1. WMoS2Te2 (#6): optB88-vdW (remark: doubtful: it includes the strain energy of another functional's geometry) formation energy -0.55 eV/atom
2. ordered Hf0.25Ti0.75(100) surface (#44), t_film = 4.5 Å: revPBE work function 2.57 eV
3. FeCoNi2B4 (Pm), neutral Fe-on-Ni antisite (site 2 of 2), 32-atom cell, from the pure elements: PBEsol (remark: doubtful: it includes the strain energy of another functional's geometry) formation energy -0.44 eV
4. ScGaO3 (#161), Sc-site Sn, Sn doping level: 25%: LDA calculated widest gap near the Fermi level 2.444 eV, calculated gap between filled and empty levels 0.000 eV
5. ordered Si0.25Ge0.75O2 (#143): PBE highest zone-centre vibration of the computed cell 1107 cm⁻¹
6. BaSrHf2O6 (#44): MACE-MPA-0 (machine-learned potential) formation energy -3.53 eV/atom
7. Td-tungsten telluride, 2D sheet, 3 monolayers: PBE+D3(BJ) mean distance to the nearest neighbour 2.747 Å, height between the outermost atoms 17.88 Å, mean spacing of the layers 6.851 Å
8. 2H-WSSe: LDA calculated smallest direct gap 1.698 eV; vs expt.: WSSe (alloy, P63/mmc): optical gap = 1.77 eV (1 layer, micro-photoluminescence peak)